titanite (calcium titanium silicate) (C2/c, monoclinic)
functional: DFT-r2SCAN
density: 3.54 g/cm3
formation energy with respect to competing phases: -28 meV/atom
cohesive energy per atom: 6.53 eV atom⁻¹
measured: density 3.53 g/cm³ (titanite, calculated from X-ray cell)

ScPtGa (P-62m, hexagonal)
functional: DFT-r2SCAN
density: 9.94 g/cm3
cohesive energy per atom: 5.33 eV atom⁻¹
D(EF): 0.69 per eV per atom

RuZn6 (Fm-3m, cubic)
functional: DFT-r2SCAN
density: 7.86 g/cm3
formation energy with respect to competing phases: -35 meV/atom
cohesive energy per atom: 2.32 eV atom⁻¹
D(EF): 0.41 per eV per atom

Ac2ZrS5 (Pbam)
functional: DFT-r2SCAN
atomic volume: 24.5 A^3/atom

FePdF5 (P-1, triclinic), element: Pd
functional: r2SCAN+U+V (U and V by linear response)
highest r2SCAN+U+V on-site magnetic moment: 4.01 μ_B

NaInAl2S4 (P4/mcc, tetragonal), start: r²SCAN
functional: G0W0 from r2SCAN
min. Eg^dir (G0W0, r2SCAN start): 1.12 eV
G₀W₀/r²SCAN gap difference Eg(direct) − Eg(fundamental): 0.00 eV

ThTc2 (P6_3/mmc, hexagonal)
functional: DFT-r2SCAN
atomic volume: 19.3 A^3/atom

KAlTe2 (I-42d, tetragonal)
functional: DFT-HSE06
calculated lowest direct bandgap: 2.94 eV

NaCdSb (Pnma, orthorhombic)
functional: DFT-r2SCAN
formation energy: -0.45 eV atom⁻¹

Mn2Co5Sb (R-3m, rhombohedral)
functional: DFT-r2SCAN
net magnetic moment μ: 1.93 μB/atom

MgCd3(CO3)4 (R-3)
functional: DFT-r2SCAN
density: 4.59 g/cm3
formation energy with respect to competing phases: 2 meV/atom
cohesive energy per atom: 5.16 eV atom⁻¹

KNiO2 (C2/m, monoclinic), double counting: following, kelvin: 600
functional: PBEsol+DMFT at 600 K
proportion of states on the magnetic ions at that gap's poorer edge: 48 %

MnV2O5 (Cc)
functional: r2SCAN+U
remark: the magnetic order is undecided
net magnetic moment μ: 0.88 μB/atom

NaO2 (sodium superoxide) (Immm, orthorhombic)
functional: r2SCAN+rVV10
atomic volume: 12.5 A^3/atom
measured: NaO2 (Pnnm): volume 13.53 Å³/atom (diffraction)

Tl2Bi5O12 (P-1, triclinic)
functional: DFT-r2SCAN
density: 9.60 g/cm3
formation energy with respect to competing phases: 47 meV/atom
cohesive energy per atom: 3.64 eV atom⁻¹
D(EF): 0.12 per eV per atom

NaB2AsO6 (R-3)
functional: DFT-r2SCAN
density: 3.68 g/cm3
formation energy with respect to competing phases: 28 meV/atom
cohesive energy per atom: 5.42 eV atom⁻¹

CoPt2IrO6 (Imma)
functional: r2SCAN+U
formation energy: -0.90 eV atom⁻¹

YMgAl (Imma)
functional: DFT-r2SCAN
net magnetic moment μ: 0.00 μB/atom

Nb5Cu4Si4 (I4/m, tetragonal)
functional: DFT-r2SCAN
formation energy: -0.54 eV atom⁻¹

PaOF3 (R3m, rhombohedral)
functional: DFT-HSE06
calculated lowest direct bandgap: 5.39 eV

Fe4Rh (R-3m, rhombohedral)
functional: DFT-r2SCAN
atomic volume: 12.4 A^3/atom

InGaS2 (I4/mcm)
functional: r2SCAN+rVV10
calculated lowest direct bandgap: 0.18 eV

MnTaNbO6 (P42nm)
functional: r2SCAN+U
net magnetic moment μ: 0.00 μB/atom

Na2CoO3 (Cmc2_1, orthorhombic)
functional: DFT-r2SCAN
density: 3.03 g/cm3
formation energy with respect to competing phases: 17 meV/atom
cohesive energy per atom: 4.02 eV atom⁻¹